Computed values

We ran r2SCAN+rVV10 on CdMgTe2 (space group P-4m2, no. 115) and found that its volume per atom is 34.0 Å³/atom.
We ran r2SCAN on GaO6Y3 (space group R-3, no. 148) and found that its volume per atom is 13.4 Å³/atom.
We ran r2SCAN on cubic RbClO4 (space group F-43m) and found that its volume per atom is 18.4 Å³/atom. As measured, it has a volume of 18.65 Å³/atom (diffraction).
We ran r2SCAN+U on CrGeO6Sb (space group P42nm, no. 102) and found that its volume per atom is 10.3 Å³/atom.
We ran r2SCAN on AsSc3Te3 (space group P21/m, no. 11) and found that its volume per atom is 27.1 Å³/atom.
We ran r2SCAN+rVV10 on AsIn3S3 (space group R3m, no. 160) and found that its volume per atom is 25.3 Å³/atom.
When Ca3V2O8 (space group C2/m) is calculated with HSE06, the volume per atom is 13.1 Å³/atom.
When CuGaSeTe (space group I212121, no. 24) is calculated with r2SCAN, the volume per atom is 24.5 Å³/atom.
When MnOs2Zr3 (space group P-3m1, no. 164) is calculated with r2SCAN, the volume per atom is 17.9 Å³/atom.
When thortveitite-type cadmium pyroarsenate is calculated with HSE06, the volume per atom is 13.9 Å³/atom. As measured, it has a volume of 13.55 Å³/atom (293 K, diffraction).
We ran r2SCAN on As4SY5 (space group Immm, no. 71) and found that its volume per atom is 24.0 Å³/atom.
We ran HSE06 on MgAl2SiN4 (space group I-42m) and found that its volume per atom is 10.5 Å³/atom.
When Y5In2O2 (space group Imma) is calculated with r2SCAN, the volume per atom is 23.7 Å³/atom.
We ran r2SCAN on orthorhombic sodium tantalum oxide (space group Pnma, no. 62) and found that its volume per atom is 11.7 Å³/atom. When NaTaO3 (Pnma) is measured, the volume is 11.74 Å³/atom (diffraction).
We ran r2SCAN on C3Te2Y6 (space group R-3m, no. 166) and found that its volume per atom is 22.8 Å³/atom.
We ran r2SCAN on potassium strontium carbonate fluoride (space group P-6m2, no. 187) and found that its volume per atom is 16.0 Å³/atom. As measured, it has a volume of 16.07 Å³/atom (293 K, diffraction).
We ran r2SCAN+rVV10 on LiTe4Y3 (space group R-3m, no. 166) and found that its volume per atom is 28.6 Å³/atom.
We ran r2SCAN+rVV10 on MgTe4Zn3 (space group I-42m, no. 121) and found that its volume per atom is 29.4 Å³/atom.
When HgSTeZn (space group R3m, no. 160) is calculated with r2SCAN+rVV10, the volume per atom is 26.7 Å³/atom.
When Cr2LaO8Y (space group I-4m2, no. 119) is calculated with r2SCAN+U, the volume per atom is 14.1 Å³/atom.
When delta-hafnium mononitride is calculated with PBEsol, the volume per atom is 11.4 Å³/atom. Measurements on it find a volume of 11.53 Å³/atom (diffraction).
We ran r2SCAN+rVV10 on PtSeS (space group P3m1) and found that its volume per atom is 19.8 Å³/atom.
When GaInO2 (space group R-3m, no. 166) is calculated with r2SCAN, the volume per atom is 12.6 Å³/atom.
We ran r2SCAN on Ge6TiW2 (space group C222, no. 21) and found that its volume per atom is 15.2 Å³/atom.